According to GFN1-xTB (tight binding), Ag3CuI4 in P-43m (+2.4% biaxial strain in the (110) plane, other dimensions held) has a harmonic average of the effective mass of holes over crystal directions of 0.845 m_e, a strain energy per atom of 11.17 meV per atom and an average in-plane stress (σxx + σyy)/2 (tensile > 0) of 2.087 GPa. At the MS2 level, GaP in R-3m, #166 shows a relative energy vs. the sphalerite-type polymorph of 134.1 meV per atom. According to DFT-PBE, ordered Hg0.5Zn0.5S0.5Se0.5 in R3m, #160 (at 2 GPa) has a volumetric strain of -3.539 %. According to MACE-MPA-0 (machine-learned potential), quartz-type BPO4 in P3121 (+3% biaxial strain in the (0001) plane) has a strain energy per atom of 8.485 meV per atom and an average in-plane stress (σxx + σyy)/2 (tensile > 0) of 4.187 GPa. According to DFT-PBEsol, ordered ZnS0.8Se0.2 in I-4m2, #119 (+2.4% biaxial strain in the (001) plane) has a calculated smallest direct gap of 1.706 eV. According to PET-OMAD-S (machine-learned potential), GaIn4BSb6 in Cm, #8 has a Debye temperature ΘD from the average sound velocity of 203.3 K. At the SCAN level, Zr3CaBa2O9 in P-3m1, #164 (remark: doubtful: it includes the strain energy of another functional's geometry) shows an enthalpy of formation of -3.62 eV per atom. According to PBE+U, Sn2NiYO7 in Cmme, #67 has a mean atomic volume of 12.4 Å³/atom. Measurements on unstrained BN (hexagonal, P63/mmc) find a band gap of 5.9 eV. At the GW (G₀W₀@PBE) level, wurtzite BN (-1% biaxial strain in the (10-10) plane) shows a calculated band gap Eg of 6.73 eV. According to DFT-PBEsol, CrLi3S4 in P-43m, #215 has a bulk modulus K of 12 GPa. According to LDA (VWN), PdCo2Fe in P4mm, #99 has a magnetic moment per atom of 1.60 μB per atom. According to DFT-r2SCAN, hexagonal Li3Sb in P63/mmc has a harmonic average of the effective mass of holes over crystal directions of 0.474 m_e. According to DFT-PBEsol, Ca2NF in P-3m1 has a me* of 0.36 m_e. According to r2SCAN+D3(BJ), BiSbTe3 in C2/m, #12 (remark: doubtful) has a density of electronic states g(E) within roughly 0.2 eV on either side of the Fermi level of 0.034 states/eV per atom. At the DFT-PBE level, ordered Mg0.5Cd0.25Hg0.25Te in Cm, #8 (+1% biaxial strain in the (010) plane) shows a calculated smallest direct gap of 0.807 eV. According to PET-MAD-S 1.6 (machine-learned potential), ordered W0.625Mo0.375 in P2, #3 (at 16 GPa) has a mean atomic volume of 14.8 Å³/atom. According to DFT-PBEsol, ordered Ga1.5Al0.5O3 in Cm, #8 (+1.6% biaxial strain in the (001) plane) (remark: doubtful) has a harmonic average of the effective mass of holes over crystal directions of 1.619 m_e. According to CHGNet 0.3.0 (machine-learned potential), AgSbV2O6 in R3 has a lowest zone-centre optic mode frequency (negative when imaginary) of -177.4 cm^-1. At the PET-OMat-S (machine-learned potential) level, FeCo6Pt in P4/mmm shows a bulk modulus K of 140 GPa. At the SCAN level, Sn2Mn3Ti3 in P-6m2, #187 (+1% uniaxial strain along [0001]) (remark: doubtful) shows a magnetic moment per atom of 0.80 μB per atom. At the DFT-HSE06 level, InScO3 in P63/mmc, #194 shows a calculated band gap Eg of 3.73 eV. At the DFT-PBEsol level, GaScYN3 in P3m1, #156 shows a harmonic average of the effective mass of holes over crystal directions of 0.618 m_e. At the DFT-PBEsol level, AlV2C MAX phase in P63/mmc, #194 (+2% uniaxial strain along [0001]) shows a mean atomic volume of 11.8 Å³/atom. At the DFT-PBEsol level, RuCo3Si4 in R3 (+1.5% biaxial strain in the (10-10) plane) shows a length of lattice vector c of 7.914 Å, a ρ of 7.082 g/cm3, an average distance from each atom to its closest neighbor of 2.313 Å, a minimum distance from Ru to its nearest neighbors of 2.361 Å, a first-shell Ru bond distance (max.) of 2.830 Å and a strain perpendicular to the (10-10) plane of -1.193 %. At the PBE+U level, Ti2MnMgO6 in R3, #146 shows a magnetic moment per atom of 0.00 μB per atom. At the DFT-r2SCAN level, Ru2Si in Pnma, #62 (on the lattice of Ni2Si) shows a density of electronic states g(E) within roughly 0.4 eV on either side of the Fermi level of 0.549 states/eV per atom. Experimentally, unstrained Sb2Se3 (Pnma) has a band gap of 1.18 eV (298 K). According to HSE06@PBE, Sb2Se3 in Pnma, #62 (+3% uniaxial strain along [010], other dimensions held) has a calculated band gap Eg of 1.16 eV. According to DFT-PBEsol, Fe3Pd3CoMn in P-4m2, #115 has a ρ of 9.611 g/cm3, an average distance from each atom to its closest neighbor of 2.570 Å, a lattice parameter a of 3.700 Å, a length of lattice vector c of 7.579 Å and a ⟨d⟩ from the Fe site to its 12 NNs of 2.620 Å. At the DFT-PBE level, Ti3WSi4 in Pmm2, #25 (-3% uniaxial strain along [001]) shows a lattice parameter a of 3.058 Å, a unit-cell edge length b of 8.164 Å, a length of lattice vector c of 4.733 Å, a ρ of 6.180 g/cm3, an average distance from each atom to its closest neighbor of 2.628 Å and a minimum distance from Ti to its nearest neighbors of 2.622 Å. According to DFT-PBEsol, ordered Ba0.5Sr0.5Bi3 in P4/mmm, #123 has a lattice parameter a of 5.006 Å, a length of lattice vector c of 10.18 Å, a ρ of 9.625 g/cm3, an average distance from each atom to its closest neighbor of 3.534 Å, a minimum distance from Sr to its nearest neighbors of 3.532 Å and a first-shell Sr bond distance (max.) of 3.540 Å. Experimentally, unstrained MnPS3 (C2/m) has an optical gap of 2.94 eV (with localised transitions between d levels at lower energies, at 5 K). According to DFT-HSE06, MnPS3 in C2/m, #12 (+2.4% biaxial strain in the (001) plane, other dimensions held) has a calculated band gap Eg of 2.85 eV. According to DFT-PBE, HgNiLaSi in Cmmm, #65 has a first-shell Si bond distance (max.) of 2.493 Å.